DFT-HSE06 predicts that ZnCd2HgS3Se (Pm) has a V/N of 25.0 Å3/atom.
DFT-HSE06 gives KNa2BiBr6 (R3) (-0.8% (0001) biaxial strain) a calculated electronic band gap of 4.55 eV.
DFT-r2SCAN gives MoV2 (Fd-3m) a V/N of 14.2 Å3/atom.
r²SCAN+D3(BJ) predicts that AlBNAs (Amm2) (remark: doubtful) has a direction-averaged hole mass m_h (harmonic mean) of 0.360 m0.
DFT-r2SCAN gives Cs3AuBr2 (Immm) a V/N of 48.7 Å3/atom.
DFT-HSE06 predicts that palmierite-type Ba3V2O8 (-0.75% axial strain in the [1-100] direction) has a calculated minimum direct band gap of 5.557 eV. As measured, unstrained Ba3V2O8 (rhombohedral, R-3m) has an optical gap of 4.0 eV (fundamental absorption boundary, optical absorption).
MVS predicts that BaIn2TeSe3 (C2) (-3% (100) biaxial strain) has a calculated electronic band gap of 2.48 eV.
DFT-r2SCAN predicts that Mg4Ta2O9 (P6_3/m) has an electron effective mass m* of 1.03 m0.
DFT-r2SCAN predicts that Ga2GeS (I-42d) has a V/N of 22.1 Å3/atom.
DFT-r2SCAN predicts that chalcopyrite BeSiN2 has a wavenumber of the lowest-lying optical phonon at the Brillouin zone centre (negative if imaginary) of 456.9 cm⁻¹, a lattice thermal conductivity at room temperature, averaged over x, y and z of 177.3 W m⁻¹ K⁻¹, a κ_L perpendicular to c at room temperature of 166.6 W m⁻¹ K⁻¹, a c-axis phonon thermal conductivity κ_ph at room temperature of 198.8 W m⁻¹ K⁻¹ and an isotopically pure lattice thermal conductivity κ_pure at room temperature, averaged over x, y and z of 185.6 W m⁻¹ K⁻¹.
HISS gives Rb5NaS2Te (P4/mmm) (remark: doubtful) a direction-averaged hole mass m_h (harmonic mean) of 2.035 m0.
DFT-PBEsol predicts that TaNi2Cu (Pmmm) has a formation energy of -0.14 eV/atom.
DFT-PBEsol predicts that Zr8In (I4/mmm) has a DOS within ~0.2 eV of E_F of 1.097 states/eV per atom, a polycrystalline shear modulus in the Voigt-Reuss-Hill approximation of 36.54 GPa, a Young's modulus (Voigt–Reuss–Hill average) of 97.65 GPa, a single-crystal elastic constant C11 of 146.6 GPa, a single-crystal elastic constant C12 of 75.02 GPa and a single-crystal elastic constant C13 of 84.49 GPa.
DFT-HSE06 predicts that Nb3V2Cr (Cmmm) (+1.2% (001) biaxial strain) has a wavenumber of the lowest-lying optical phonon at the Brillouin zone centre (negative if imaginary) of 111.4 cm⁻¹.
BEEF-vdW gives thortveitite-type In2Ge2O7 (C2/m) a V/N of 13.6 Å3/atom. Experimentally, it has a volume of 12.73 Å³/atom (300 K, diffraction).
DFT-r2SCAN gives Y2CS (R3m) (-2.25% (11-20) biaxial strain) a V/N of 18.6 Å3/atom.
DFT-HSE06 predicts that In3AlP3Sb (Cm) has a formation energy of -0.33 eV/atom.
BEEF-vdW gives CsCuClBr (Cmcm) a calculated electronic band gap of 1.57 eV.
DFT-PBEsol gives LaTaAsO (P4/nmm) a compression modulus of 106 GPa.
DFT (LDA) gives TiNbAl2 (Fm-3m) an average electron speed at the Fermi level of 3.357 10⁵ m/s.
PET-MAD-S 1.6 (machine-learned potential) gives KBrI2 (P6_3/mmc) a formation energy of -0.97 eV/atom.
r²SCAN+D3(BJ) gives NbSi2 (Cmcm) a DOS within ~0.2 eV of E_F of 0.374 states/eV per atom.
MACE-MPA-0+D3(BJ) (machine-learned potential) predicts that BeCd5Te6 (R3) has a compression modulus of 41 GPa.
PET-MAD-S 1.6 (machine-learned potential) predicts that α-cristobalite SiO2 (P4_12_12) (+1% (110) biaxial strain) has a total energy per atom referenced to zero strain of 0.443 meV atom⁻¹ and a ⟨σ_∥⟩ (tension positive) of 0.488 GPa.
DFT-PBEsol predicts that HfZr2O3 (P-62c) has a longitudinal wave velocity of the polycrystalline aggregate of 6.571 km s⁻¹, a polycrystalline transverse sound velocity of 3.773 km s⁻¹ and an elastic-constant Debye temperature T_D of 538.3 K.
DFT-HSE06 gives In3AlSbAs3 (Pmm2) a compression modulus of 58 GPa.
DFT-PBEsol gives HfNbCr4 (F-43m) (-1.5% (110) biaxial strain) a V/N of 13.7 Å3/atom.
DFT-r2SCAN predicts that K2SCl6 (C2/m) has a formation energy of -1.17 eV/atom.
DFT-PBEsol gives SrPd7 (Fm-3m) a formation energy of -0.14 eV/atom.
GAM predicts that Ag2CdSnS4 (Pm) (+4.5% uniaxial strain along [100]) has a V/N of 27.6 Å3/atom.
DFT-r2SCAN gives Na2LaScSeS3 (Pm) (-1% (010) biaxial strain) a d_max from Se to its first coordination shell of 3.002 angstrom and an ε_⊥ (normal to the (010) plane) of 0.546 %.
DFT-HSE06 gives AgAu5Sn2 (I4/mmm) a V/N of 19.0 Å3/atom.